Computed values

According to GGA-PBEsol, Se₄TaTe₂Zr₂ (C2/m, monoclinic) has a cell volume per atom of 25.4 Å^3/atom.
At the rVV10 level, Mo3S4Se2 (Cm) shows a cell volume per atom of 20.0 Å^3/atom.
At the r2SCAN+D3(BJ)-ATM level, AsGa₄N₃ (P3m1, trigonal) (+1.5% biaxial strain in the (10-10) plane) shows a cell volume per atom of 13.9 Å^3/atom.
At the PET-OMAD-S (machine-learned potential) level, Al₃As₂Sb (I4̄m2, tetragonal) (at 2 GPa) shows a cell volume per atom of 24.1 Å^3/atom.
According to r²SCAN, O₃SrZn₂ (Immm, orthorhombic) (-1.5% biaxial strain in the (001) plane) has a cell volume per atom of 12.2 Å^3/atom.
At the BEEF-vdW level, AgCuLa₄Mg₆ (Fmm2, orthorhombic) shows a cell volume per atom of 27.2 Å^3/atom.
According to r2SCAN+SOC, GePdTe (Pmn2₁, orthorhombic) has a cell volume per atom of 21.8 Å^3/atom.
At the TPSS level, IrSiSr (P4/nmm, tetragonal) shows a cell volume per atom of 24.0 Å^3/atom.
At the BEEF-vdW level, Y2PdRh (P4/mmm) shows a cell volume per atom of 21.2 Å^3/atom.
At the r2SCAN+D4 level, BaO₄Ra₃ (Cmmm, orthorhombic) shows a cell volume per atom of 22.8 Å^3/atom.
According to GGA-PBEsol, ordered TiPtCuIn₀.₅Al₀.₅ (P4̄m2, tetragonal) has a cell volume per atom of 14.8 Å^3/atom.
According to HSE, AgCa₂Rh₂ (C2/m, monoclinic) has a cell volume per atom of 21.2 Å^3/atom.
At the GGA-PBEsol level, rhombohedral Al₄C₃ shows a cell volume per atom of 11.5 Å^3/atom. Measurements on it find a volume of 11.42 Å³/atom (diffraction).
At the GAM level, Ba₄BiBrTe₂ (I4/mmm, tetragonal) shows a cell volume per atom of 46.5 Å^3/atom.
According to N12, AgAl₂Zr₂ (P4/mbm, tetragonal) has a cell volume per atom of 19.0 Å^3/atom.
According to MACE-MPA-0 (machine-learned potential), CsAcTeSe (R3m) (-1% uniaxial strain along [11-20]) has a cell volume per atom of 43.4 Å^3/atom.
At the SCAN+rVV10 level, V (P6/mmm, hexagonal) shows a cell volume per atom of 13.3 Å^3/atom. As measured, V (Im-3m) has a volume of 13.94 Å³/atom (diffraction).
According to r²SCAN, MgIn2SeS3 (P1) (+2.4% uniaxial strain along [100]) has a cell volume per atom of 26.6 Å^3/atom.
At the SevenNet-0 (machine-learned potential) level, ordered Al₀.₅In₀.₅Pt (Cmcm, orthorhombic) shows a cell volume per atom of 17.9 Å^3/atom.
At the DFT-LDA level, Na3H2F (P-3m1) shows a cell volume per atom of 12.1 Å^3/atom.
At the HSEsol level, Cu3P2 (P-4m2) shows a cell volume per atom of 13.5 Å^3/atom.
According to HSE, AsCoLa (I4₁md, tetragonal) has a cell volume per atom of 21.6 Å^3/atom.
According to r2SCAN+SOC, Mg₂Pt (C2/c, monoclinic) has a cell volume per atom of 16.7 Å^3/atom.
According to HSE, D03 Fe₃Si (-1.6% uniaxial strain along [001]) has a cell volume per atom of 12.3 Å^3/atom. In experiments on unstrained Fe3Si (Fm-3m), the volume is 11.34 Å³/atom (diffraction).